DFT results

| Crystal | Space group | System | measured | Method | Remark | Result |
|---|---|---|---|---|---|---|
| L21 AlCo2Mn | - | - | - | HSE12s | - | density of states within about 0.2 eV of the Fermi level 0.251 states/eV per atom; spin polarisation near the Fermi level -5.83 %; largest spin moment on one atom 4.273 μB |
| tetragonal AuTiZr2 | P4/mmm, No. 123 | +1.6% equibiaxial strain in (100) | - | PBEsol | - | density of states within about 0.2 eV of the Fermi level 0.885 states/eV per atom; energy relative to the unstrained cell 5.473 meV/atom; mean in-plane stress, positive in tension 2.864 GPa |
| tetragonal ordered W0.5Mo0.5Pt | I4/mmm, No. 139 | - | - | AM05 | - | density of states within about 0.2 eV of the Fermi level 0.766 states/eV per atom; mean Fermi velocity 3.888 10⁵ m/s |
| hexagonal CGaHfNb | P6_3mc, No. 186 | - | - | HSE06 | - | density of states within about 0.2 eV of the Fermi level 0.223 states/eV per atom |
| tetragonal As2Ba2MnO2Zn2 | I4/mmm, No. 139 | +0.5% equibiaxial strain in (001) | - | HSE06 | - | density of states within about 0.2 eV of the Fermi level 0.032 states/eV per atom; spin polarisation near the Fermi level 53.44 %; largest spin moment on one atom 4.323 μB; energy relative to the unstrained cell 0.522 meV/atom; mean in-plane stress, positive in tension 0.844 GPa |
| trigonal Al2AsGa2N3 | P3m1, No. 156 | +1% equibiaxial strain in (0001) | - | rMS-RPBEl | - | density of states within about 0.2 eV of the Fermi level 0.129 states/eV per atom; energy relative to the unstrained cell 2.302 meV/atom; mean in-plane stress, positive in tension 2.551 GPa |
| hexagonal TeZr2 | P6_3/mmc, No. 194 | at the lattice parameters of Zr2Se | - | SCAN | - | density of states within about 0.2 eV of the Fermi level 0.379 states/eV per atom |
| B2 PtAl | Pm-3m | - | - | MS-PBEl | - | density of states within about 0.2 eV of the Fermi level 0.332 states/eV per atom; mean Fermi velocity 9.466 10⁵ m/s |
| HfCu2Zn | Fm-3m | - | - | rSCAN | - | density of states within about 0.2 eV of the Fermi level 0.303 states/eV per atom; mean Fermi velocity 6.451 10⁵ m/s |
| LuZr3 | Pmm2 | - | - | LDA (VWN) | doubtful: the average over energy may be far from the value at the Fermi level itself, and can even change the other way | density of states within about 0.2 eV of the Fermi level 0.948 states/eV per atom; mean Fermi velocity 2.548 10⁵ m/s |
| Ti2Ru2C3N | Cmmm | - | - | BEEF-vdW | - | density of states within about 0.2 eV of the Fermi level 0.681 states/eV per atom |
| L21 Co2FeSi | - | +0.75% equibiaxial strain in (001) | unstrained Co2FeSi (L2_1 full Heusler, Fm-3m): ordered moment = 2.6 μB (for Fe, 300 K, XMCD at L2) | r²SCAN+SOC | - | density of states within about 0.2 eV of the Fermi level 0.198 states/eV per atom; largest spin moment on one atom 3.094 μB; largest orbital moment on one atom, in size 0.038 μB |